Calculations on BaSnO3 [Cmmm, No. 65] (on the lattice of PbSnO3) with DFT-PBE (remark: without LO-TO splitting) yield a highest Γ-point phonon frequency of 619 cm⁻¹. In experiments on BaSnO3 (cubic perovskite, Pm-3m), the highest zone-centre phonon is 723 cm⁻¹ (single crystal, LO3 mode, flux-grown, far-IR spectroscopy).
With DFT-PBE, we obtain for NiTi2 [Fm-3m, No. 225] (on the lattice of NiCu2) (remark: without LO-TO splitting) a highest Γ-point phonon frequency of 322 cm⁻¹.
Calculations on CrTiN2 [P63/mmc] with MACE-MPA-0 (machine-learned potential) (remark: without LO-TO splitting) yield a highest Γ-point phonon frequency of 459 cm⁻¹.
Calculations on tetragonal BiOCl [P4/nmm, No. 129] (+1% uniaxial strain along [001]) with PBE+D3(BJ) (remark: without LO-TO splitting) yield a highest Γ-point phonon frequency of 467 cm⁻¹.
With PET-MAD-S 1.6 (machine-learned potential), we obtain for ordered W0.5Mo0.5S3 [P4mm, No. 99] (remark: doubtful: it relaxed to a cell whose proportions differ from the given one's by over 8%; without LO-TO splitting) a highest Γ-point phonon frequency of 531 cm⁻¹.
Calculations on S [P3121, No. 152] with PBE+D3(BJ) (remark: without LO-TO splitting) yield a highest Γ-point phonon frequency of 464 cm⁻¹. As measured, S (orthorhombic (rhombic), Fddd) has a highest zone-centre phonon of 473 cm⁻¹ (polycrystal, 300 K, Raman-active Ag internal mode, Raman scattering).
With DFT-r2SCAN, we obtain for MoSi2-type Hf2Cu (remark: without LO-TO splitting) a highest Γ-point phonon frequency of 163 cm⁻¹.
With SevenNet-0 (machine-learned potential), we obtain for B5AlSb6 [Cm] (remark: without LO-TO splitting) a highest Γ-point phonon frequency of 525 cm⁻¹.
With PET-OMat-S (machine-learned potential), we obtain for PdReS4 [Imma] (remark: without LO-TO splitting) a highest Γ-point phonon frequency of 351 cm⁻¹.
Calculations on a sheet of GeSb2Te4 with DFT-PBE (remark: without LO-TO splitting) yield a highest Γ-point phonon frequency of 182 cm⁻¹.
Calculations on BeBr2 [Ibam, No. 72] with PBE+D3(BJ) (remark: without LO-TO splitting) yield a highest Γ-point phonon frequency of 593 cm⁻¹. Measurements on it find a highest zone-centre phonon of 585 cm⁻¹ (powder, Raman spectroscopy).
With PET-OMat-S (machine-learned potential), we obtain for SbGaPAs [P3m1] (remark: without LO-TO splitting) a highest Γ-point phonon frequency of 355 cm⁻¹.
Calculations on 1T-NbSe2 (-1.5% biaxial strain in the (0001) plane) with PBE+D3(BJ) (remark: without LO-TO splitting) yield a highest Γ-point phonon frequency of 317 cm⁻¹.
With PET-OMat-S (machine-learned potential), we obtain for a 2D sheet of MoSTe (-1% biaxial strain in its plane) (remark: without LO-TO splitting) a highest Γ-point phonon frequency of 422 cm⁻¹.
With PET-OMAD-S (machine-learned potential), we obtain for Hf2Ti2CN3 [R3m, No. 160] (remark: without LO-TO splitting) a highest Γ-point phonon frequency of 653 cm⁻¹.
With PET-OMAD-S (machine-learned potential), we obtain for CdHgS2 [P3m1] (remark: without LO-TO splitting) a highest Γ-point phonon frequency of 289 cm⁻¹.